Crystal	Space group	System	Functional	Remark	Result	experimental value
Ba4Ta2O9	P63/m	-1.2% uniaxial strain along [1-100]	LC-ωPBE	-	calculated direct band gap 11.01 eV	-
intermetallic ScPtPd2	P4/mmm, no. 123	-	r2SCAN meta-GGA	-	calculated VBM–CBM gap 0.00 eV	-
MgAt2	I-42d, no. 122	-	PET-MAD-S 1.6 (machine-learned potential)	doubtful: it relaxed to a cell whose proportions differ from the given one's by over 8%	elastic constant C44 7.31 GPa; ν (Hill average) 0.287; isotropic aggregate VP 1.681 km/s; vt (polycrystal) 0.918 km/s; θD from the mean sound velocity 86.42 K	-
intermetallic Fe3Al2Sn	P-3m1, no. 164	-	GGA-PBEsol	-	elastic constant C44 93.84 GPa; ν (Hill average) 0.269; isotropic aggregate VP 6.565 km/s; vt (polycrystal) 3.693 km/s; θD from the mean sound velocity 527.0 K	-
ScIn3AlN5	Imm2	+1% biaxial strain in the (001) plane	GGA-PBEsol	-	atomic volume 14.2 A^3/atom	-
lithium ytterbium gold phosphide LiYbAu2P2	P-3m1, no. 164	-	HSE06 hybrid DFT	-	N(E) within ~0.2 eV of EF 0.308 states/eV per atom	-
Ti3MoCu3	R3m	-	SevenNet-0 (machine-learned potential)	doubtful: it relaxed to a cell whose proportions differ from the given one's by over 8%	formation energy from the elements -0.04 eV per atom	-
SnGeS3	P21/c, no. 14	-	r2SCAN0	-	calculated VBM–CBM gap 3.04 eV	band gap = 2.23 eV
Ca3Ta2O3Te4	P63, no. 173	-	OFR2	doubtful: the average over energy may be far from the value at the Fermi level itself, and can even change the other way	N(E) within ~0.4 eV of EF 0.308 states/eV per atom	-
thallium copper nickel chloride Tl2CuNiCl6	P-3m1, no. 164	-	HSE06 hybrid DFT	-	net spin moment 0.30 μ_B/atom	-
CsHBr2	I4/mcm, no. 140	under +2.25% shear between [110] and [001]	GGA-PBEsol	doubtful	harmonic mean of the directional hole effective masses 1.101 m0	-
ordered NbMo0.5W0.5Se4	Pm, no. 6	-1% (001) biaxial strain	r2SCAN+D3(BJ)	-	reflectivity at 589 nm 35.75 %; refractive index at a wavelength of 589 nm 3.880; extinction coefficient κ (λ = 589 nm) 0.584; refractive index at a wavelength of 193 nm 1.807; extinction coefficient κ (λ = 193 nm) 2.258	-